First-principles data

crystal, symmetry, case, experimental value, theory, remark, result
Al4CuMo, P4/mmm, "(101) facet, thickness t = 13.5 Å", -, HISS, doubtful: it includes the strain energy of another functional's geometry, surface energy 0.72 J/m²
NiLu, Pnma, "(010) facet, thickness t = 6.0 Å", -, DFT (PBEsol), -, surface energy 1.60 J/m²
In2Rh, Fm-3m, "(111) facet, thickness t = 3.6 Å", -, rMS-RPBEl, -, surface energy 0.82 J/m²
Ta5B2Si, Fmmm, "silicon-site tin (Sn_Si), 1 out of 4", -, MACE-MPA-0 (machine-learned potential), -, substitution energy 2.91 eV
SnNbTe2SSe, Pm, -, -, r2SCAN+D3(BJ), -, volume 27.4 Å³ per atom
AgScP2Se6, P-31c, -, -, TASK, -, computed smallest direct gap 2.333 eV
γ′-trinickel aluminide, Pm-3m, "nickel-site lead (Pb_Ni), 1 out of 24", -, hybrid DFT (HSE06), doubtful: the cell isn't fully relaxed, density of states within about 0.4 eV of the Fermi level 0.287 states/eV per atom; spin polarisation near the Fermi level -0.39 %; net spin moment of the cell 8.55 μB; largest spin moment on one atom 0.776 μB
Pd3Te2, Cmcm, "(110) facet, thickness t = 7.4 Å", -, DFT (PBEsol), -, density of states within about 0.2 eV of the Fermi level 0.423 states/eV per atom
SnRhMg2, P63/mmc, "rhodium-site gold (Au_Rh), 1 out of 8", -, hybrid DFT (HSE06), -, density of states within about 0.4 eV of the Fermi level 0.242 states/eV per atom
SnZnCs2Te4, I-42m, -, -, hybrid DFT (HSE06), -, lattice constant a 9.260 Å; lattice constant c 7.386 Å; density 5.035 g/cm³; mean distance to the nearest neighbour 2.979 Å; mean distance from Te to its 2 nearest neighbours 2.752 Å
Al3B2P4As, Cm, -, -, DFT (PBEsol), -, formation energy -0.29 eV per atom
Al2WTa5C4, P-3m1, "neutral tantalum monovacancy (V_Ta) (site 3 of 3), 48-site supercell", -, DFT (PBEsol), -, density of states within about 0.4 eV of the Fermi level 0.362 states/eV per atom
Cd3Zn5Te8, Pmm2, "neutral Cd-on-Zn antisite (site 1 of 4), 32-atom cell, from the pure elements", -, r2SCAN+rVV10, -, formation energy 0.07 eV
hafnium germanate, P21212, -, HfGeO4 (I41/a): volume = 10.34 Å³/atom (diffraction), DFT (r2SCAN), -, volume 10.6 Å³ per atom
orthorhombic dicadmium stannate, -, "tin-site nickel (Ni_Sn), 1 out of 4", -, GAM, -, computed widest gap near the Fermi level 0.741 eV; computed gap between filled and empty levels 0.741 eV
IrMoZrHf, F-43m, "(110) facet, thickness t = 6.9 Å", -, hybrid DFT (HSE06), -, computed band gap 0.00 eV
GaPdSc, Pnma, "(001) facet, thickness t = 15.0 Å", -, r2SCAN+SOC, -, work function 4.49 eV
InMoO4F, C2/m, "Ta substituting for Mo, 1 in 4", -, DFT (r2SCAN), -, net spin moment of the cell 1 μB; largest spin moment on one atom 0.324 μB
ordered Zr0.5Ti0.5Mn2, P-3m1, "(10-10) facet, thickness t = 8.3 Å", -, DFT (PBEsol), -, computed band gap 0.00 eV
Ir3Fe13, P4/mmm, "neutral iridium monovacancy (V_Ir) (site 2 of 3), 32-atom simulation cell, Ir-rich chemical potentials", -, r2SCAN+rVV10, doubtful: it includes the strain energy of another functional's geometry, formation energy 2.95 eV
Ga2PdPtCa, P4/nmm, "neutral gallium-on-palladium antisite (Ga_Pd), 30-atom supercell, elemental reference states", -, AM05, doubtful: it includes the strain energy of another functional's geometry, formation energy 0.83 eV
Tl3OAt, P63/mmc, -, -, DD-r2SCANH, -, computed widest gap near the Fermi level 2.161 eV; computed gap between filled and empty levels 2.161 eV
Rh4MgGe6, I-42m, -, -, DFT (r2SCAN), -, volume 17.1 Å³ per atom
Al3TiHf12, P4/mmm, "aluminum-site cadmium (Cd_Al) (site 1 of 2), 1 out of 6", -, DFT (r2SCAN), -, density of states within about 0.4 eV of the Fermi level 0.914 states/eV per atom